Simulation summary

Compound  Space group  System  Functional  Remark  Result  lab value
molybdenum tungsten oxide (MoWO5)  I4mm, No. 107  -  DFT (r2SCAN)  doubtful: it includes the strain energy of another functional's geometry  E_form -1.97 eV/atom  -
HfTiSe4  -  sheet, on the lattice of HfZrSe4  DFT (LDA)  -  valence band maximum below the vacuum level 5.67 eV  -
Pt-Ga compound PtGa4  Fmmm, No. 69  -  DFT (r2SCAN)  -  volume per atom 18.3 Å^3/atom  -
Mo2SSeTe2  P3m1, No. 156  +1.5% equibiaxial strain in (0001)  PBE+D3(BJ)  -  cell length a 3.392 angstrom; unit-cell parameter c 12.93 angstrom; crystallographic density Dx 7.192 g cm⁻³; average nearest-neighbor distance 2.592 angstrom; distance from selenium to the closest atom in its first coordination shell 2.562 angstrom; longest Se bond length in the first coordination shell 2.562 angstrom  -
Al2NP  Amm2, No. 38  -  r²SCAN+D3(BJ)  -  crystallographic density Dx 2.471 g cm⁻³; average nearest-neighbor distance 1.962 angstrom; cell length a 6.194 angstrom; b 3.445 angstrom; unit-cell parameter c 18.69 angstrom; mean radius of the first coordination shell around the aluminum site 1.948 angstrom  -
Pt2SSe2Te  Pm, No. 6  biaxially strained by -3.6% in the (100) plane, cell otherwise fixed  PBE+D3(BJ)  -  average DOS within approximately ±0.2 eV of the Fermi level 0.289 states/eV per atom; ΔE vs. the undeformed cell 44.21 meV per atom; mean biaxial stress (tension positive) -10.24 GPa  -
Fe-Co-Pd-Ni compound Fe5Co2PdNi2  P4/mmm, No. 123  -1.5% uniaxial deformation along [001]  DFT (PBE)  -  cell length a 2.993 angstrom; unit-cell parameter c 13.35 angstrom; crystallographic density Dx 8.624 g cm⁻³; average nearest-neighbor distance 2.480 angstrom; distance from nickel to the closest atom in its first coordination shell 2.466 angstrom; longest Ni bond length in the first coordination shell 2.595 angstrom  -
V6PN2  P-31m, No. 162  -  DFT (PBEsol)  -  average DOS within approximately ±0.2 eV of the Fermi level 0.723 states/eV per atom; Hill-averaged shear modulus GH 80.42 GPa; aggregate Young's modulus Y (VRH) 216.3 GPa; elastic stiffness constant C11 335.1 GPa; elastic stiffness constant C12 195.2 GPa; elastic stiffness constant C13 179.0 GPa  -
scandium indium nitride (Sc2InN3)  Immm, No. 71  strained +4.5% in shear between [100] and [010]  DFT (PBEsol)  without LO-TO splitting  highest-frequency Γ mode without LO–TO splitting 547 cm^-1  -
Ag-Pd-Ni-Sn compound Ag4PdNiSn2  Pm, No. 6  +2% equibiaxial strain in (001)  DFT (PBE)  -  average DOS within approximately ±0.2 eV of the Fermi level 0.402 states/eV per atom  -
AlGaCO  R3m  -  RPBE  -  volume per atom 13.1 Å^3/atom  -
BST 50/50 (BaSrTi2O6)  P4/mmm, No. 123  +2.4% uniaxial deformation along [100]  hybrid DFT (HSE06)  -  theoretical min. direct gap 3.240 eV  BaSrTi2O6 (alloy, Pm-3m): smallest direct gap = 3.96 eV (film, optical transmittance)
WMoS4  P-6m2  +1.5% biaxial strain in the (0001) plane, other dimensions held  PBE0@PBE  -  theoretical band gap 1.94 eV  unstrained WMoS4 (alloy, P63/mmc): band gap = 1.4 eV (photoluminescence at ambient conditions)
Fe3CoPd3  Cm  -  DFT (PBEsol)  -  average DOS within approximately ±0.2 eV of the Fermi level 0.890 states/eV per atom; spin polarization around the Fermi energy -69.86 %; maximum spin magnetic moment on a single atom 2.841 Bohr magnetons  -
MgO  P42/mnm  -  rigid-ion Morse (force field)  without LO-TO splitting  highest-frequency Γ mode without LO–TO splitting 679 cm^-1  MgO (rocksalt, Fm-3m): highest zone-centre phonon = 401 cm⁻¹ (powder, IR absorption)
tantalum chromium carbide (Ta2CrC3)  Immm, No. 71  -  DFT (PBEsol)  -  average DOS within approximately ±0.2 eV of the Fermi level 0.383 states/eV per atom; spin polarization around the Fermi energy 19.42 %; maximum spin magnetic moment on a single atom 1.783 Bohr magnetons  -
potassium lanthanum tin oxide (KLaSn2O6)  P4/mmm, No. 123  strained +6.75% in shear between [110] and [001]  DFT (PBEsol)  -  average nearest-neighbor distance 2.177 angstrom; distance from tin to the closest atom in its first coordination shell 2.010 angstrom; longest Sn bond length in the first coordination shell 2.072 angstrom  -
Ge4P2BrCl  -  sheet, +1.5% in-plane uniaxial strain perpendicular to the shortest lattice vector  DFT (r2SCAN)  doubtful  electron affinity 4.19 eV  -
arsenic monoselenide (AsSe)  Fm-3m, No. 225  cell parameters taken from AsTe  DFT (PBE)  -  incompressibility 29 GPa  -
Zr6CAs5  C2/m, No. 12  -  SevenNet-l3i5 (machine-learned potential)  -  incompressibility 108 GPa  -
ZrSnO4  Cmmm  -2% biaxial strain in the (010) plane  DFT (PBEsol)  -  longest Sn bond length in the first coordination shell 2.072 angstrom  -
Ti-Pd-Zn compound TiPd2Zn  Fm-3m, No. 225  -  DFT (PBE)  doubtful: it includes the strain energy of another functional's geometry  E_form -0.56 eV/atom  -
CdZn2S2Se  P3m1, No. 156  biaxially strained by +2.4% in the (0001) plane, cell otherwise fixed  MACE-MPA-0+D3(BJ) (machine-learned potential)  -  ΔE vs. the undeformed cell 10.23 meV per atom; mean biaxial stress (tension positive) 2.900 GPa  -
HgZnSSe  P3m1, No. 156  +0.8% equibiaxial strain in (0001)  DFT (PBEsol)  -  ΔE vs. the undeformed cell 0.829 meV per atom; mean biaxial stress (tension positive) 0.765 GPa  -
cadmium zinc sulfide (CdZn3S4)  P3m1, No. 156  -  TPSS  -  conduction-band effective mass 0.18 mₑ  -
Au-Cu-In-Sn compound Au2CuInSn4  Pmn2_1, No. 31  -  DFT (LDA)  -  theoretical band gap 0.00 eV  -
PbSb2O6-type CaSb2O6  P-31m  -  MACE-MPA-0 (machine-learned potential)  -  volume per atom 13.9 Å^3/atom  volume = 13.27 Å³/atom (294 K, diffraction)
TaSiGeC  R3m, No. 160  -  PW91  -  volume per atom 17.0 Å^3/atom  -
Pb5C4Ge  R3m, No. 160  -  rev-vdW-DF2  -  volume per atom 20.8 Å^3/atom  -
Li2Ni2B2O7  P-31c, No. 163  -  DFT (r2SCAN)  -  maximum spin magnetic moment on a single atom 1.850 Bohr magnetons  -
Zr2MoN3  I4/mmm  -  MACE-MPA-0 (machine-learned potential)  -  E_form -1.25 eV/atom  -
calcium indium nickel oxide (Ca3InNiO6)  R-3c, No. 167  -  DFT (r2SCAN)  -  net magnetic moment μ 0.09 Bohr magnetons per atom  -